Calculated properties

compound, symmetry, case, functional, result, measured
AgAlSTe, Cc, -, r2SCAN, formation energy -0.65 eV/atom, -
tetragonal Sn2Rh, I4/mcm, under biaxial strain of +1% in the (110) plane, PBEsol+DMFT, largest lasting moment of a d shell in the paramagnet 0.040 μB; largest instantaneous moment of a d shell 1.154 μB; mass enhancement of the quasiparticles 1.061, -
CdS, R3m, -, HSE06, computed band gap 2.14 eV, "CdS (phase not stated): band gap = 2.4 eV (direct, bulk)"
KY2FeO6, R-3, -, TPSSh, computed band gap 1.94 eV, -
cubic PtV, Pm-3m, -, MEAM (force field), volume 13.8 Å³/atom, PtV (P4/mmm): volume = 14.08 Å³/atom (diffraction)
tetragonal ZrScGe2As2, P4mm, -, HSE06, bulk modulus 92 GPa, -
HfZr3Zn2, P4mm, -, HSE06, bulk modulus 106 GPa, -
rhombohedral Ga2Au2S3Se, R3m, -, LDA, density of states within about 0.2 eV of the Fermi level 0.392 states/eV per atom, -